Lu₂Ge₂Te₇ (space group C2/m) by r2SCAN-L → theoretical electronic band gap 0.0 eV
W₂CoPt₂Ni (space group P4mm), on the lattice of Fe2CoPt2Ni by DFT (PBEsol) → theoretical electronic band gap 0.0 eV
Fe4Co6NiPd5 (space group P-1) by hybrid DFT (HSE06) → theoretical electronic band gap 0.0 eV
Al2STe2 (space group C2/m) by HSE06+D3(BJ) → theoretical electronic band gap 2.6 eV
BaCaHgAs₂ (space group Cmc2₁) by BLYP → theoretical electronic band gap 0.3 eV
YAlGeO₅ (space group Pbam), +1.5% biaxial strain in the (010) plane by hybrid DFT (HSE06) → theoretical electronic band gap 5.8 eV
VSiC₂ (space group P3m1) by HSE12s → theoretical electronic band gap 0.0 eV
BiSbO₂Se (space group Cmmm), -0.75% biaxial strain in the (001) plane by GW (G0W0@HSE06) → theoretical electronic band gap 0.5 eV
PbCO₃ (space group Pmmn), at 8 GPa by revPBE0 → theoretical electronic band gap 5.7 eV [lab value: PbCO3 (Pnma) at ambient pressure: band gap 4.4 eV]
Sr4SiGe3 (space group Cm) by hybrid DFT (HSE06) → theoretical electronic band gap 0.0 eV
BaMn₃O₄ (space group Cmmm) by hybrid DFT (HSE06) → theoretical electronic band gap 0.0 eV
Co3IrGe4 (space group C2/m) by AM05 → theoretical electronic band gap 0.0 eV
SrSnSe₂ (space group P4/mmm) by DFT (r2SCAN) → theoretical electronic band gap 0.2 eV
CrCo4Ga3 (space group P4/mmm) by WC → theoretical electronic band gap 0.0 eV
HfPtGe (space group Pnma), on the lattice of WPtGe by HSE12s+SOC → theoretical electronic band gap 0.0 eV
BaCuBiS₃ (space group P2₁/m), +1.5% uniaxial strain along [010] by AM05 → theoretical electronic band gap 0.8 eV
TaSn₃SSe₇ (space group P3m1), -1% biaxial strain in the (0001) plane by HSE06+D3(BJ) → theoretical electronic band gap 0.0 eV
Ir₂CoPdSi₂ (space group P3m1) by optB88-vdW → theoretical electronic band gap 0.0 eV
TaIr2 (space group P6422) by rVV10 → theoretical electronic band gap 0.0 eV
Fe₂CoMn₃ (space group P2/m), at 8 GPa by DFT (PBEsol) → theoretical electronic band gap 0.0 eV
NbNi₃ (space group Pmmn), -1% uniaxial strain along [100] by hybrid DFT (HSE06) → theoretical electronic band gap 0.0 eV
Zr₃VSe₈ (space group R-3m) by rVV10+SOC → theoretical electronic band gap 0.0 eV
Mg₂Pt₃Si (space group R-3m), on the lattice of Mg2Ni3Si by DFT (PBEsol) → theoretical electronic band gap 0.0 eV
TaP (space group I4₁md), +1.6% uniaxial strain along [110], other dimensions held by WC → theoretical electronic band gap 0.0 eV [lab value: unstrained TaP (I41md): band gap 0 eV (metallic, no gap)]